Calculated properties

Within DFT (PBEsol), a (0001)-oriented PtAg surface [#164] (9.5 Å film) is found to have a specific surface energy of 1.16 J/m².
A germanium-on-aluminum substitution in LiAlSe2 [#122] (10% Ge) was studied in GW (G₀W₀@r2SCAN), where its computed largest gap near E_F equals 1.981 eV and its computed occupied-unoccupied gap equals 1.345 eV. In the lab, undoped LiAlSe2 (Pna21) shows a band gap of 3.6 eV (powder, optical band gap).
Within vdW-DF2, a (10-10)-oriented ScCuIn surface [#189] (12.7 Å film) is found to have a work function Φ of 4.04 eV.
A phosphorus-on-antimony substitution in YSbS3 [#11] (1 in 6) was studied in DFT-LDA, where its computed largest gap near E_F equals 0.649 eV and its computed occupied-unoccupied gap equals 0.649 eV.
Within r2SCAN+D3(BJ), a (100)-oriented In3GaAl2N6 surface [#5] (14.9 Å film) is found to have a specific surface energy of 2.14 J/m².
a (111)-oriented RhPt3 surface [#221] (4.5 Å film) was studied in DFT (PBEsol), where its work function Φ equals 5.67 eV.
Within DFT-LDA, a bismuth-on-selenium substitution (site 1 of 5) in a sheet of NbW4S5Se5 (1 in 10) (remark: doubtful) is found to have a work function Φ of 5.35 eV.
Within DFT (PBEsol), K2Li4SbAs [#25] is found to have an aggregate compressional wave velocity V_P of 3.766 km/s, an isotropic aggregate V_S of 2.207 km/s and an elastic-constant Debye temperature T_D of 249.2 K.
A neutral chromium vacancy (site 3 of 3) in Cr5S8 [#12] (26-atom cell) was studied in DFT (PBEsol) (remark: not the ground state), where its average nearest-neighbor outward relaxation at the defect site equals 0.009 angstrom and its largest displacement magnitude among host-lattice atoms equals 0.185 angstrom.
Within r2SCAN meta-GGA, TlSe-type In0.5Ga0.5Te is found to have a unit-cell edge length a of 8.544 angstrom and a c-axis length of 6.785 angstrom.
A neutral zirconium vacancy in ZrAgCu [#187] (36-atom cell) was studied in HSE06 hybrid DFT, where its density of states N(E) averaged over approximately E_F ± 0.4 eV equals 0.565 states/eV per atom.
a (100)-oriented TiNi3Al4 surface [#139] (3.9 Å film) was studied in r2SCAN meta-GGA, where its specific surface energy equals 1.81 J/m².
Within AM05, a lead-on-aluminum substitution in AlSb (1 in 27) (remark: doubtful) is found to have a net spin magnetic moment per cell of 0.249 μB and a maximum site-projected spin moment of 0.023 μB.
A phosphorus-on-oxygen substitution in calcite CaCO3 (1 in 24) was studied in B3LYP, where its computed largest gap near E_F equals 2.598 eV, its computed occupied-unoccupied gap equals 2.527 eV, its net spin magnetic moment per cell equals 1 μB and its maximum site-projected spin moment equals 0.241 μB.
S substituting for O (1-fold site) in a sheet of ZrW2O8 (1 in 24) was studied in HSE12s (remark: doubtful), where its ionization potential (IP) equals 8.83 eV.
Within r2SCAN meta-GGA, Yb2Pd3Ir [#166] (remark: doubtful: two programs disagree under PBEsol) is found to have a formation enthalpy of -0.85 eV atom⁻¹.
Within DFT (PBEsol), EuLaI4 [#15] is found to have a spin polarisation in the vicinity of the Fermi level of 15.62 % and a maximum site-projected spin moment of 6.954 μB.
Within HSE06 hybrid DFT, Zn3Sn2SiO9 [#5] is found to have an average distance between Si and its 4 nearest neighbours of 1.646 angstrom and an average distance between Sn and its 4 nearest neighbours of 1.946 angstrom.
S substituting for O (4-fold site) in BaSiP2O8 [C2/m] (1 in 24) was studied in r2SCAN meta-GGA, where its energy of substitution equals 3.47 eV.
Hf substituting for Ti in Ti6Al2N [Fm-3m] (1 in 24) was studied in r2SCAN meta-GGA (remark: doubtful: the cells may differ in a second way, such as a distortion that only some of them made, so their differences needn't come from the stated change), where its density of states N(E) averaged over approximately E_F ± 0.4 eV equals 0.951 states/eV per atom.
Within r2SCAN meta-GGA, a neutral Co-on-Pt antisite (5-fold site) in Ca2CoPt3Si4 [P-4m2] (30-atom cell) is found to have a density of states N(E) averaged over approximately E_F ± 0.4 eV of 0.461 states/eV per atom, a spin polarisation in the vicinity of the Fermi level of 1.62 % and a maximum site-projected spin moment of 1.020 μB.
Within DFT (PBEsol), Pd8Zn2Sb [C2/m] is found to have a bulk modulus K of 176 GPa.
A neutral titanium vacancy (site 3 of 3) in Ti7TaC4 [#160] (24-atom cell) was studied in HSEsol, where its density of states N(E) averaged over approximately E_F ± 0.4 eV equals 0.376 states/eV per atom.
a (100)-oriented CaFeNiAs2 surface [#119] (7.9 Å film) was studied in PET-OMat-S (machine-learned potential) (remark: not the ground state), where its specific surface energy equals 0.93 J/m².